| compound | space group | system | method | remark | result | experiment |
|---|---|---|---|---|---|---|
| ZnNi2Cu3 | P6/mmm | - | HSE12s | - | bulk modulus K 120 GPa | - |
| PoS2 | P-1 | - | HSE06+D3(BJ) | - | calculated band-gap energy 1.49 eV | - |
| graphite (C) | P63/mmc | +2% [1-100] uniaxial strain, lateral dimensions fixed | r2SCAN+rVV10 | - | frequency of the lowest Γ-point optical mode (negative values denote imaginary frequencies) 46.41 1/cm | - |
| CoSb2-type IrN2 | - | +0.75% uniaxial deformation along [100] | B3LYP+SOC | without LO-TO splitting | ω_max(Γ) 897 1/cm | - |
| YScSe2 | R3m | - | GGA-PBEsol | - | C13 67.51 GPa; C33 146.2 GPa; C44 69.68 GPa; isotropically averaged Drude plasma energy 2.008 eV; ħω_p,ab 2.161 eV; direction-averaged ρλ 43.80 10⁻¹⁶ Ω m² | - |
| TlGaO2Cl2 | C2/c | - | LDA | - | excess enthalpy over a mechanical mixture of Pmmn TlOCl and Pmmn GaOCl 15.59 meV per atom; maximum zone-centre vibrational frequency of the computational cell 673.0 1/cm | - |
| Ba5Nb4O15 | P-3m1 | - | GGA-PBEsol | - | cell volume per atom 14.1 A^3/atom | volume = 14.28 Å³/atom (298 K, diffraction) |
| Rb2PbZnF6 | Fm-3m | - | r²SCAN | - | frequency of the lowest Γ-point optical mode (negative values denote imaginary frequencies) -50.20 1/cm; orientationally averaged electronic relative permittivity ε_r,∞ 2.533; long-wavelength refractive index n_∞ averaged over polarisation directions 1.592; birefringence n_∥ − n_⊥ relative to the optic axis 0.000 | - |
| Ca2BeSbBi | Cmc21 | - | DD-PBE0 | - | calculated band-gap energy 0.68 eV | - |
| HfNH | F-43m | - | PBEsol+U | - | cell volume per atom 10.0 A^3/atom | - |
| Sc2GaS | C2/m | - | GGA-PBEsol | - | mean density of states in a window of roughly ±0.4 eV centred on E_F 0.423 states/eV per atom; maximum zone-centre vibrational frequency of the computational cell 352.4 1/cm | - |
| Tl2ZnSiTe4 | I-42m | - | GGA-PBEsol | - | calculated band-gap energy 0.27 eV | - |